| compound | space group | case | theory | remark | result | observed |
|---|---|---|---|---|---|---|
| tetragonal CdBaPF | P4/nmm, no. 129 | +3% biaxial strain in the (001) plane | HSE06@PBE | - | calculated band gap 1.60 eV | - |
| orthorhombic Zr2LaNaO6 | Pmm2, no. 25 | - | DFT (PBE) | - | volume 14.4 Å³/atom | - |
| Ca2VNbO6 | P21/m | - | PBE+U | - | volume 12.2 Å³/atom | - |
| tetragonal ordered W0.5Mo0.5O3 | P4cc, no. 103 | - | MACE-MPA-0 (machine-learned potential) | without LO-TO splitting | top optical phonon 994 cm-1 | - |
| cristobalite-type AlPO4 | I-4, no. 82 | - | BLYP | - | volume 16.7 Å³/atom | AlPO4 (P3121): volume 12.86 Å³/atom (diffraction) |
| Zr10AlGaSn6 | P-31m | - | DFT (PBE) | - | density of states within about 0.4 eV of the Fermi level 0.624 states/eV per atom | - |
| orthorhombic WTa | Cmmm, no. 65 | - | DFT (PBE) | - | volume 17.0 Å³/atom | - |
| orthorhombic Al3PAs2 | Imm2, no. 44 | - | DFT (PBE) | doubtful | mean electron mass 0.33 m_e | - |
| Sb2GaN3 | Cm | - | DFT (PBEsol) | - | hole mass (harmonic mean over directions) 0.746 m_e | - |
| SC16 GaAs | Pa-3 | at 2 GPa | GFN1-xTB (tight binding) | - | volume 21.4 Å³/atom | GaAs (F-43m) at ambient pressure: volume 22.59 Å³/atom (diffraction) |
| rhombohedral ordered Hf0.5Ti0.5O2 | R-3m, no. 166 | - | HSE06 hybrid DFT | - | calculated band gap 2.99 eV | Hf0.5Ti0.5O2 (orthorhombic, Pbcn): optical gap 3.42 eV (film, annealed, indirect allowed transition, XPS Hf:Ti 0.38:0.62, optical absorption) |
| rhombohedral Zn4SrS5 | R-3m, no. 166 | - | DFT (PBEsol) | - | volume 17.7 Å³/atom | - |